Simulation summary

GaLiS4Zn2 (I-42m) by DFT-HSE06 -> a-axis lattice constant 5.478 Å, c lattice constant 10.61 Å, mass density 3.500 g/cm3, average nearest-neighbour interatomic distance 2.316 Å, shortest S nearest-neighbour distance 2.283 Å, maximum distance from S to its first-shell neighbors 2.403 Å
As2NbTa (Imm2) by DFT-r2SCAN -> a-axis lattice constant 3.441 Å, b lattice parameter 3.458 Å, c lattice constant 11.75 Å, mass density 10.06 g/cm3, average nearest-neighbour interatomic distance 2.617 Å, shortest As nearest-neighbour distance 2.616 Å
S7SeSn3Ti (R3m), +1% axial strain in the [0001] direction by DFT-HSE06 -> a-axis lattice constant 7.423 Å, c lattice constant 17.59 Å, mass density 4.200 g/cm3, average nearest-neighbour interatomic distance 2.511 Å, shortest Sn nearest-neighbour distance 2.559 Å, maximum distance from Sn to its first-shell neighbors 2.666 Å
C2SbSnZr4 (P-6m2) by DFT-r2SCAN -> a-axis lattice constant 3.418 Å, c lattice constant 14.30 Å, mass density 7.226 g/cm3, average nearest-neighbour interatomic distance 2.510 Å, shortest C nearest-neighbour distance 2.324 Å, maximum distance from C to its first-shell neighbors 2.329 Å
Br6RuTi (P-31m), biaxially strained by +0.5% in the (0001) plane by r2SCAN+rVV10 -> a-axis lattice constant 6.505 Å, c lattice constant 5.979 Å, mass density 4.763 g/cm3, average nearest-neighbour interatomic distance 2.517 Å, shortest Ru nearest-neighbour distance 2.517 Å, maximum distance from Ru to its first-shell neighbors 2.517 Å
C3N2Ti6 (C2/m), biaxially strained by -2% in the (010) plane by DFT-r2SCAN -> a-axis lattice constant 5.177 Å, b lattice parameter 9.216 Å, c lattice constant 5.140 Å, mass density 5.050 g/cm3, average nearest-neighbour interatomic distance 2.048 Å, shortest C nearest-neighbour distance 2.011 Å
α-Cl3CsPb by DFT-PBEsol -> a-axis lattice constant 5.604 Å, mass density 4.212 g/cm3, average nearest-neighbour interatomic distance 3.034 Å, shortest Cs nearest-neighbour distance 3.963 Å, maximum distance from Cs to its first-shell neighbors 3.963 Å [measured: a = 5.605 Å (diffraction), density = 4.168 g/cm³ (cubic perovskite, 323 K, X-ray density)]
CeFe2Zn3 (P6/mmm) by DFT-PBEsol (remark: doubtful) -> a-axis lattice constant 4.985 Å, c lattice constant 4.244 Å, mass density 8.145 g/cm3, average nearest-neighbour interatomic distance 2.580 Å
CoMnTi6 (Fmmm) by DFT-r2SCAN -> a-axis lattice constant 5.963 Å, b lattice parameter 5.964 Å, c lattice constant 13.52 Å, mass density 5.540 g/cm3, average nearest-neighbour interatomic distance 2.630 Å
anti-Ruddlesden–Popper Ca4As2O (I4/mmm) by DFT-HSE06 -> a-axis lattice constant 4.545 Å, c lattice constant 15.43 Å, mass density 3.398 g/cm3, average nearest-neighbour interatomic distance 2.575 Å, shortest O nearest-neighbour distance 2.273 Å, maximum distance from O to its first-shell neighbors 2.273 Å [measured: a = 4.537 Å]
Cl5Cs2MoO (I4mm) by DFT-HSE06 -> a-axis lattice constant 7.380 Å, c lattice constant 10.47 Å, mass density 3.233 g/cm3, average nearest-neighbour interatomic distance 2.540 Å
Hg7O3Cl2 (Pbcm), +2% biaxial strain in the (001) plane by DFT-HSE06 -> a-axis lattice constant 6.690 Å, b lattice parameter 12.02 Å, c lattice constant 14.30 Å, mass density 8.800 g/cm3, average nearest-neighbour interatomic distance 2.243 Å, shortest O nearest-neighbour distance 2.032 Å [measured: Hg7O3Cl2 (Pbcm): a = 6.46, b = 11.777, c = 13.891 Å (diffraction, on the paper's own axes)]